1. Hf2Zr2TiSe10 [Cm, No. 8], isolated sheet, 1L: HSE06+D3 theoretical VBM–CBM gap 0.96 eV
2. Fe5Co3B4 [Cm]: r2SCAN meta-GGA mean density of states in a window of roughly ±0.4 eV centred on E_F 0.520 states/eV per atom, degree of spin polarisation around E_F -52.32 %, maximum spin magnetic moment on a single atom 2.667 μ_B
3. Hf2NiAl3 [P63/mmc, No. 194], Al_Ni× center, simulation box of 36 atoms: r2SCAN meta-GGA mean density of states in a window of roughly ±0.4 eV centred on E_F 0.711 states/eV per atom
4. Ba2ZnAl2 [Immm, No. 71], (0 1 0) face, 10.3 Å thick layer: HISS+SOC E_vac − E_F 3.35 eV
5. RbBeCl3 [Cmc21]: HSE06 hybrid DFT theoretical maximum bandgap in the neighbourhood of the Fermi energy 6.742 eV, theoretical E_LUMO − E_HOMO 6.742 eV
6. Sr2PdNi3Sn4 [P-4m2], neutral Sn interstitial, 30-atom cell, from the pure elements: r²SCAN+rVV10 (remark: doubtful: it includes the strain energy of another functional's geometry) ΔE_f 1.53 eV
7. monoclinic La2SiO5, Hf_La center (7-fold site), 1/8 substitution: DFT (PBEsol) (remark: doubtful: two programs disagree under PBEsol) ΔE_sub 2.40 eV
8. Zr2VTe6, Vac_Te× center (next to 3 Zr) in a sheet, simulation box of 27 atoms: DFT-LDA (remark: doubtful) E_vac − E_F 4.90 eV
9. RhPt2Al3 [P4/mmm], (110) surface, 8.2 Å film: HSE06 hybrid DFT mean density of states in a window of roughly ±0.2 eV centred on E_F 0.274 states/eV per atom
10. Sr2Pd2Ag [P4/mbm, No. 127], (1 0 0) face, 11.1 Å thick layer: HSE06 hybrid DFT theoretical VBM–CBM gap 0.00 eV
11. CaLa2AgAu5 [Amm2]: r²SCAN+D4+SOC (remark: doubtful: it includes the strain energy of another functional's geometry) mixing enthalpy with respect to P6/mmm CaLa2Ag6 and P6/mmm CaLa2Au6 -17.32 meV per atom
12. GeSb2Te4, V_Te× center (next to 6 Sb) in a sheet, relative to the pure elements, supercell of 28 atoms: DFT (PBEsol) ΔE_f 1.65 eV
13. Ba2PoMnO6 [Fm-3m, No. 225], (1 1 0) face, 5.8 Å thick layer: DFT (PBEsol) (remark: not the ground state) magnetic moment per atom 0.30 Bohr magnetons per atom
14. Ba2Cu4Zn5 [C2/m], (001) surface, 12.4 Å film: r2SCAN meta-GGA E_vac − E_F 3.04 eV
15. Zr2Ge, (100) surface slab, ~10 Å thick, outermost Zr replaced by Sc: r2SCAN meta-GGA E_vac − E_F 3.38 eV
16. Pb4S3Se [Cmmm], neutral S-on-Pb antisite (next to 4 S and 2 Se), 32-atom cell: r2SCAN meta-GGA theoretical maximum bandgap in the neighbourhood of the Fermi energy 0.562 eV, theoretical E_LUMO − E_HOMO 0.562 eV
17. Sc5Ir4Ga [P4/mmm, No. 123], (1 1 0) face, 9.1 Å thick layer: r2SCAN meta-GGA average nearest-neighbor distance ⟨d_NN⟩ 2.720 Å, extent of the slab's atomic coordinates along the surface normal 7.086 Å, minimum interatomic distance 2.623 Å
18. Ni2Si [Fm-3m, No. 225]: vdW-DF3-opt1 mean density of states in a window of roughly ±0.2 eV centred on E_F 0.686 states/eV per atom, avg. Fermi velocity v_F 4.400 10⁵ m/s
19. Mg6RhAg [I4/mmm, No. 139], (1 0 0) face, 4.6 Å thick layer: r2SCAN meta-GGA surface energy 0.96 J m-2
20. Li, (0001) surface slab, ~15 Å thick, outermost Li replaced by Ag: r²SCAN+SOC mean density of states in a window of roughly ±0.2 eV centred on E_F 0.356 states/eV per atom
21. SrRuSi3 [I4mm, No. 107]: PBEsol+DMFT maximum PM-phase persistent d-shell moment 0.078 μ_B, max. instantaneous d moment 1.389 μ_B
22. WMoS2Te2, S_Te× center (next to 2 Mo and 1 W) in a sheet, simulation box of 36 atoms: DFT-LDA (remark: doubtful) E_vac − E_CBM 3.58 eV
23. Hf3ZrS2Se6 [Pm, No. 6], isolated sheet, layer count 2: mTASK hole conductivity effective mass (directional harmonic mean) 0.235 m0
24. TaIrRh [P63/mmc, No. 194], (10-10) face, 15.2 Å thick layer: r2SCAN meta-GGA theoretical VBM–CBM gap 0.00 eV
25. Ca5Au4In [P4/mmm, No. 123], (1 1 0) face, 10.1 Å thick layer: HSE12s theoretical VBM–CBM gap 0.00 eV
26. Fe4CoPd2Ni [P4mm]: EAM (force field) (remark: doubtful: it relaxed to a cell whose proportions differ from the given one's by over 8%) cell volume per atom 12.4 Å3/atom
27. LaCo4B4 [P42/n, No. 86], (0 0 1) face, 7.5 Å thick layer: MS-PBEl mean density of states in a window of roughly ±0.2 eV centred on E_F 0.590 states/eV per atom
28. SnSe [I4/m, No. 87], (1 0 0) face, 11.4 Å thick layer: HSE06 hybrid DFT valence band maximum below the vacuum level 5.40 eV [measured: SnSe (orthorhombic (GeS-type, Pnma)): ionisation energy 4.92 eV ((100) face, XPS secondary cut-off)]
29. Am [I4/mmm, No. 139]: DFT-LDA mean density of states in a window of roughly ±0.4 eV centred on E_F 2.206 states/eV per atom, maximum spin magnetic moment on a single atom 5.998 μ_B
30. Mg2Pb3GeSn2Se8 [C2/m]: r2SCAN meta-GGA conduction-band effective mass 0.15 m0
31. Ta2TiSi2C5 [P3m1, No. 156], N_C center (next to 4 Si), 1/15 substitution: r2SCAN meta-GGA mean density of states in a window of roughly ±0.4 eV centred on E_F 0.365 states/eV per atom
32. MgCrPd6 [P4/mmm, No. 123], V_Pd× center (next to 4 Cr and 8 Pd), simulation box of 32 atoms: r2SCAN meta-GGA mean density of states in a window of roughly ±0.4 eV centred on E_F 0.872 states/eV per atom, total magnetic moment per cell 0.002 μ_B, maximum spin magnetic moment on a single atom 3.466 μ_B